compound; space group; system; method; remark; result; measured
TiMoRu3Ni3; P4mm; -; DFT-r2SCAN; -; V/N 12.8 Å³ per atom; -
MoMn2Si; Fm-3m; -; mBEEF; -; ΔEf -0.14 eV atom⁻¹; -
Mg2Y2LuIn; P-3m1; -; DFT-PBEsol; -; "S-wave velocity of the polycrystalline material 2.351 km s⁻¹; θD from elastic constants 264.5 K"; -
β-PbO2; P4_2/mnm; biaxially strained by +1.5% in the (110) plane; PET-MAD-S 1.6+D3(BJ) (machine-learned potential); -; V/N 14.4 Å³ per atom; unstrained PbO2 (P42/mnm): volume 13.87 Å³/atom (diffraction)
TiTa2Cr; P4/mmm; -; MS0; -; "near-Fermi-level density of states (DOS, window half-width ≈ 0.2 eV) 1.250 states/eV per atom; mean carrier speed at the Fermi energy 3.624 10⁵ m/s"; -
IrCu2Al; I4/mmm; on the lattice of NiCu2Al; DFT (LDA); -; "near-Fermi-level density of states (DOS, window half-width ≈ 0.2 eV) 0.450 states/eV per atom; mean carrier speed at the Fermi energy 5.652 10⁵ m/s"; -
CrFe4Pt; F-43m; -; rVV10; doubtful; magnetic moment 1.00 μ_B/atom; -
W2O2I3Br5; P1; -; DFT (LDA); doubtful: it includes the strain energy of another functional's geometry; enthalpy of mixing ΔH_mix from the I4 end members WOBr4 and WOI4 4.666 meV per atom; -